Simulation summary

SbSeCl (P6_3mc, no. 186) by DSH → calculated largest eigenvalue gap in the neighborhood of the Fermi level 1.675 eV, calculated energy gap between occupied and unoccupied states 1.675 eV
Ba4SrTe5 (R-3m, no. 166), Se incorporated on the Te sublattice (site 2 of 3), sublattice concentration 1/20 by HSE → calculated largest eigenvalue gap in the neighborhood of the Fermi level 2.327 eV, calculated energy gap between occupied and unoccupied states 2.327 eV
SeO2 (Pmc2_1, no. 26), Al incorporated on the Se sublattice (site 2 of 2), sublattice concentration 1/8 by HSE06+D3(BJ) (remark: doubtful) → calculated largest eigenvalue gap in the neighborhood of the Fermi level 3.322 eV
Li2BeSiSe4 (I-4, no. 82), Zn incorporated on the Li sublattice (site 1 of 2), Zn doping level: 6.25% by HSE → calculated largest eigenvalue gap in the neighborhood of the Fermi level 3.448 eV, calculated energy gap between occupied and unoccupied states 0.000 eV
Pb3CdS4 (Imm2, no. 44), In incorporated on the Pb sublattice (5-fold site), sublattice concentration 1/9 by DFT-LDA → calculated largest eigenvalue gap in the neighborhood of the Fermi level 0.428 eV, calculated energy gap between occupied and unoccupied states 0.000 eV
CdZn7Se2Te6 (Pmm2, no. 25) by HSE → calculated largest eigenvalue gap in the neighborhood of the Fermi level 1.888 eV, calculated energy gap between occupied and unoccupied states 1.888 eV
Ca2NH (R-3m, no. 166), neutral missing Ca atom, 28-atom host supercell by DFT-LDA → calculated largest eigenvalue gap in the neighborhood of the Fermi level 1.994 eV, calculated energy gap between occupied and unoccupied states 0.151 eV
MnBi2S4 (C2/m), neutral Bi vacancy (7-fold site), 28-atom cell by r2SCAN+rVV10 (remark: not the ground state) → calculated largest eigenvalue gap in the neighborhood of the Fermi level 0.465 eV, calculated energy gap between occupied and unoccupied states 0.000 eV
BaCoF6 (R-3m, no. 166) by HSE → calculated largest eigenvalue gap in the neighborhood of the Fermi level 2.700 eV, calculated energy gap between occupied and unoccupied states 2.700 eV, maximum local spin moment 3.610 μ_B
Sr2GeSe4 (Ama2) by DFT-LDA → calculated largest eigenvalue gap in the neighborhood of the Fermi level 1.732 eV, calculated energy gap between occupied and unoccupied states 1.732 eV [expt.: band gap 2.0 eV (optical)]
InGa4Al3P8 (P-42m, no. 111), S incorporated on the P sublattice (next to 1 Al, 2 Ga and 1 In), sublattice concentration 1/16 by r2SCAN+D3(BJ)-ATM → calculated largest eigenvalue gap in the neighborhood of the Fermi level 1.641 eV, calculated energy gap between occupied and unoccupied states 0.000 eV
Li2CaThTe4 (P2/m, no. 10), neutral missing Li atom (site 1 of 2), 32-atom host supercell by GGA-PBEsol → calculated largest eigenvalue gap in the neighborhood of the Fermi level 0.888 eV, calculated energy gap between occupied and unoccupied states 0.000 eV
LiMgH3 (R-3, no. 148), Co incorporated on the Li sublattice, sublattice concentration 1/8 by HSE → calculated largest eigenvalue gap in the neighborhood of the Fermi level 3.243 eV, calculated energy gap between occupied and unoccupied states 3.243 eV, total magnetization of the cell 2 μ_B, maximum local spin moment 1.797 μ_B
Na2YAgI6 (R3, no. 146), neutral interstitial O atom, 30-atom host supercell by r²SCAN → calculated largest eigenvalue gap in the neighborhood of the Fermi level 2.589 eV, calculated energy gap between occupied and unoccupied states 2.589 eV
LuSbI6 (C2, no. 5), Br incorporated on the I sublattice (site 3 of 3), sublattice concentration 1/24 by vdW-DF-cx → calculated largest eigenvalue gap in the neighborhood of the Fermi level 2.372 eV, calculated energy gap between occupied and unoccupied states 2.372 eV
SnSi7C8 (Pmm2), Ge substituting for Si (site 5 of 5), 14.3% Ge by HSE → calculated largest eigenvalue gap in the neighborhood of the Fermi level 1.927 eV, calculated energy gap between occupied and unoccupied states 1.927 eV
1T-HfSe2 (P-3m1), Ni substituting for Hf, 1 in 18 by HSE → calculated largest eigenvalue gap in the neighborhood of the Fermi level 0.790 eV, calculated energy gap between occupied and unoccupied states 0.790 eV [expt.: undoped HfSe2 (P-3m1): band gap 1.1 eV]
3R-AgInO2 by GGA-PBEsol → calculated largest eigenvalue gap in the neighborhood of the Fermi level 0.260 eV, calculated energy gap between occupied and unoccupied states 0.260 eV [expt.: band gap 2.0 eV]
TaVO5 (Pnma, no. 62), Al incorporated on the vanadium sublattice, sublattice concentration 1/4 by PBE0-1/3 (remark: doubtful: the moment doesn't fit the electron count, so bands are partly filled on this k-mesh) → calculated largest eigenvalue gap in the neighborhood of the Fermi level 2.586 eV, calculated energy gap between occupied and unoccupied states 0.000 eV, total magnetization of the cell 1 μ_B, maximum local spin moment 0.284 μ_B
SrNbNO2 (Ima2), As substituting for N, 1 in 6 by r2SCAN+D3(BJ) → calculated largest eigenvalue gap in the neighborhood of the Fermi level 0.734 eV, calculated energy gap between occupied and unoccupied states 0.734 eV [expt.: undoped SrNbNO2 (phase not stated): band gap 1.8 eV]
InGa3Se2S2 (P-3m1), Al substituting for Ga (next to 1 Ga and 3 Se), 1 in 18 by HSE06+D3(BJ) → calculated largest eigenvalue gap in the neighborhood of the Fermi level 1.885 eV, calculated energy gap between occupied and unoccupied states 1.885 eV
MgAu2O4 (C2/c, no. 15), neutral Au-on-Mg antisite, 28-atom host supercell by HSE → calculated largest eigenvalue gap in the neighborhood of the Fermi level 1.628 eV, calculated energy gap between occupied and unoccupied states 1.628 eV, total magnetization of the cell 1 μ_B, maximum local spin moment 0.553 μ_B
Ga7AlAs7Sb (R3m), neutral Al interstitial, 48-atom cell by r²SCAN → calculated largest eigenvalue gap in the neighborhood of the Fermi level 0.509 eV, calculated energy gap between occupied and unoccupied states 0.000 eV
KMg4Sb3 (P4/mmm, no. 123), Ag incorporated on the Mg sublattice, sublattice concentration 1/16 by HSE → calculated largest eigenvalue gap in the neighborhood of the Fermi level 0.706 eV, maximum local spin moment 0.256 μ_B
EuMg2H6 (P4/mmm, no. 123) by HSE → calculated largest eigenvalue gap in the neighborhood of the Fermi level 1.653 eV, calculated energy gap between occupied and unoccupied states 1.653 eV, maximum local spin moment 6.844 μ_B
Cd3ZnSn2O8 (Imm2) by HSE → calculated largest eigenvalue gap in the neighborhood of the Fermi level 2.042 eV, calculated energy gap between occupied and unoccupied states 2.042 eV
Mg3Cd2Zn3Se8 (Pm, no. 6), Hg incorporated on the Zn sublattice (site 2 of 3), sublattice concentration 1/6 by GW (G0W0 from r2SCAN) → calculated largest eigenvalue gap in the neighborhood of the Fermi level 2.313 eV, calculated energy gap between occupied and unoccupied states 2.313 eV
Na5BrI4 (I4/mmm, no. 139), Te incorporated on the I sublattice (site 2 of 2), sublattice concentration 1/12 by HSE → calculated largest eigenvalue gap in the neighborhood of the Fermi level 2.489 eV, calculated energy gap between occupied and unoccupied states 1.213 eV, total magnetization of the cell 1 μ_B, maximum local spin moment 0.638 μ_B
AgZn2AlTe4 (I-42m, no. 121), In incorporated on the Al sublattice, sublattice concentration 1/4 by r²SCAN → calculated largest eigenvalue gap in the neighborhood of the Fermi level 1.457 eV, calculated energy gap between occupied and unoccupied states 1.457 eV
Cs3RbHg2Sn2 (Pm, no. 6), neutral missing Rb atom, 32-atom host supercell by r²SCAN → calculated largest eigenvalue gap in the neighborhood of the Fermi level 0.480 eV, calculated energy gap between occupied and unoccupied states 0.000 eV
BaLa2S4 (Cmcm) by HISS → calculated largest eigenvalue gap in the neighborhood of the Fermi level 2.815 eV, calculated energy gap between occupied and unoccupied states 2.815 eV
CsKNa2Te2 (P4mm) by DD-PBE0 → calculated largest eigenvalue gap in the neighborhood of the Fermi level 3.175 eV, calculated energy gap between occupied and unoccupied states 3.175 eV